In5GaP6 (No. 156) / HSE06@PBE / calculated smallest direct gap 1.224 eV
KAlMo2O8 (No. 164), at 3 GPa / HSE06@PBE / calculated smallest direct gap 5.749 eV
Ba2TiPbO6 (No. 38), -1.5% uniaxial strain along [100] / HSE / calculated smallest direct gap 2.784 eV
ordered AlSe0.5S0.5 (No. 156), +1.6% biaxial strain in the (0001) plane / HSE / calculated smallest direct gap 2.944 eV
In5GaN6 (No. 156), -2% uniaxial strain along [11-20] / HSE / calculated smallest direct gap 0.799 eV
Ge3Si5 (Amm2), +2% biaxial strain in the (100) plane / r²SCAN / calculated smallest direct gap 0.593 eV
rock-salt RbCl (Fm-3m), at 1 GPa / PBE0 / calculated smallest direct gap 7.175 eV; vs measured: RbCl (rocksalt, Fm-3m) at ambient pressure: band gap = 8.2 eV (80 K, direct, Γ15(3/2)-Γ1 interband threshold, optical absorption)
orthorhombic-I HfO2 (Pbca) / HSE06@PBE / calculated smallest direct gap 5.851 eV; vs measured: HfO2 (monoclinic, P21/c): smallest direct gap = 5.61 eV (powder, 300 K, diffuse reflectance)